## C (carbon) [Fmmm], 2D slab, layer count 1
rVV10 results
electron work function: 4.28 eV
expt.: C (graphene monolayer, P63/mmc): work function 4.4 eV (monolayer, UPS)

## ZrTiSi2 [Pmn21], (010) surface, 20.3 Å film
DFT-PBE results
electron work function: 2.63 eV

## ordered Hf0.4Zr0.2Ti0.4N(010) surface [Imm2], 8.8 Å thick layer
r²SCAN+rVV10 results
electron work function: 2.22 eV

## AuAg2(0001) surface [P-3m1], 21.7 Å thick layer
DFT-PBEsol results
electron work function: 4.69 eV

## MnP-type palladium monosilicide(100) surface [Pnma], 8.3 Å thick layer
DFT-PBEsol results
electron work function: 4.94 eV

## α2-trititanium aluminide(0001) surface, 9.2 Å thick layer
DFT-PBEsol results
electron work function: 4.33 eV

## SnCu, (10-10)-oriented film, approx. thickness 7 Å, Bi instead of the outermost Sn
AM05 results
electron work function: 4.33 eV

## MoCr2Si6(001) surface [C222], 19.3 Å thick layer
DFT-r2SCAN results
remark: doubtful
electron work function: 4.18 eV

## CaMgGe2Si2(11-20) surface [R3m], 7.7 Å thick layer
DFT-r2SCAN results
electron work function: 4.02 eV

## RhCo(11-20) surface [P-6m2], 6.6 Å thick layer
DFT-PBE results
electron work function: 4.41 eV

## VTaC2 [P4/mmm], (110) surface, 8.6 Å film
DFT-PBEsol results
electron work function: 3.88 eV

## face-centered cubic metallic lithium(110) surface, 10.7 Å thick layer
DFT-PBE results
electron work function: 2.34 eV
expt.: Li (Im-3m): work function 2.87 eV

## PbSi2Ge3 [Imm2], (010) surface, 6.1 Å film
DFT-r2SCAN results
electron work function: 4.97 eV

## Cu [Fm-3m], (111) surface, 12.6 Å film
RPBE results
electron work function: 4.61 eV
expt.: work function 4.86 eV (single crystal, (111) face, photoelectric)

## TaSnSe4 [P2/m], sheet, 2 layers
DFT (LDA) results
electron work function: 5.62 eV

## AlBP2 [Cm], (010) surface, 5.0 Å film
DFT-PBE results
electron work function: 4.92 eV

## TaAl [P4/mmm], (110) surface, 11.9 Å film
SCAN results
electron work function: 4.20 eV

## CuSnO2 [P4mm], 2D slab, layer count 1
PBE+U results
remark: doubtful
electron work function: 5.22 eV

## InTe (indium(II) telluride) [Fm-3m], (001) surface plane, 12.6 Å thick layer
DFT-PBE results
electron work function: 4.45 eV

## ordered Sc0.8Al0.2N(100) surface [C2/m], 18.0 Å thick layer
DFT-r2SCAN results
electron work function: 3.21 eV

## LaBiO2I2, tin-on-bismuth substitution in a sheet, on 1 of 4 sublattice sites
DFT-PBE results
remark: doubtful
electron work function: 6.23 eV

## LaRhSi3 [I4mm], (100) surface, 6.4 Å film
DFT-PBE results
electron work function: 3.88 eV

## Mo3CrN4(10-10) surface [P-3m1], 9.8 Å thick layer
DFT-r2SCAN results
remark: doubtful
electron work function: 4.77 eV

## VBC(11-20) surface [P-6m2], 5.5 Å thick layer
DFT-PBE results
electron work function: 4.99 eV

## WMo [Imma], (001) surface, 13.5 Å film
DFT-PBE results
electron work function: 4.67 eV

## TaSiAs(100) surface [P4/nmm], 3.5 Å thick layer
DFT-PBEsol results
electron work function: 4.85 eV

## rock-salt lanthanum monoselenide(001) surface [Fm-3m], 18.3 Å thick layer
PBE+SOC results
electron work function: 2.42 eV

## TiVO4(100) surface [I-4m2], 3.8 Å thick layer
DFT-PBE results
electron work function: 4.74 eV

## eta-AuSn4(001) surface [Ccce], 9.8 Å thick layer
DFT-PBEsol results
electron work function: 4.40 eV

## YCI, 2D slab
DFT-PBEsol results
electron work function: 4.45 eV

## PtGe (platinum monogermanide), (010)-oriented film, approx. thickness 7 Å, Zr instead of the outermost Pt
DFT-PBEsol results
electron work function: 4.05 eV

## ordered Ta0.5Nb0.5N(11-20) surface [P-6m2], 8.9 Å thick layer
DFT-PBE results
electron work function: 4.03 eV